{"compound": "CuZnSc2AlO6", "space_group": "P2/m", "method": "r²SCAN", "mean atomic volume [Å3/atom]": 11.5}
{"compound": "W3Nb6CsSi18N36", "space_group": "P-6m2", "method": "r²SCAN", "mean atomic volume [Å3/atom]": 13.7}
{"compound": "CaZr3N4", "space_group": "Pm-3m", "method": "r2SCAN+rVV10", "mean atomic volume [Å3/atom]": 12.3}
{"compound": "Sr3ZnIn8I32", "space_group": "P1", "method": "optB86b-vdW", "mean atomic volume [Å3/atom]": 44.1}
{"compound": "monoclinic double perovskite MoCaSr2O6", "method": "r²SCAN", "mean atomic volume [Å3/atom]": 13.8, "experimental value": "volume = 13.79 Å³/atom (diffraction)"}
{"compound": "CuMg2InTe4", "space_group": "I-42m", "method": "r²SCAN", "mean atomic volume [Å3/atom]": 32.1}
{"compound": "SnGeO4", "space_group": "P2/c", "method": "r²SCAN", "mean atomic volume [Å3/atom]": 10.4}
{"compound": "Mo3Fe2Li2O12", "space_group": "Pbcn", "method": "r2SCAN+U", "mean atomic volume [Å3/atom]": 15.1, "experimental value": "volume = 15.06 Å³/atom (diffraction)"}
{"compound": "NpAgO4", "space_group": "R-3m", "method": "r²SCAN", "mean atomic volume [Å3/atom]": 12.9}
{"compound": "K8Sr8PbSn7HCl38F", "space_group": "P1", "method": "r2SCAN+rVV10", "mean atomic volume [Å3/atom]": 26.3}
{"compound": "Ta2ZrC3", "space_group": "Fddd", "method": "r²SCAN", "mean atomic volume [Å3/atom]": 11.7}
{"compound": "MoNbAs2S4", "space_group": "P21/m", "method": "r²SCAN", "mean atomic volume [Å3/atom]": 20.8}
{"compound": "AsPSe3", "space_group": "P21/c", "method": "r2SCAN+rVV10", "mean atomic volume [Å3/atom]": 25.8}
{"compound": "ZnTaSbO6", "space_group": "P42nm", "method": "HSE", "mean atomic volume [Å3/atom]": 11.4}
{"compound": "PaHgF7", "space_group": "P21/m", "method": "r2SCAN+rVV10", "mean atomic volume [Å3/atom]": 13.5}
{"compound": "W10S19", "space_group": "Pmc21", "method": "r2SCAN+rVV10", "mean atomic volume [Å3/atom]": 18.3}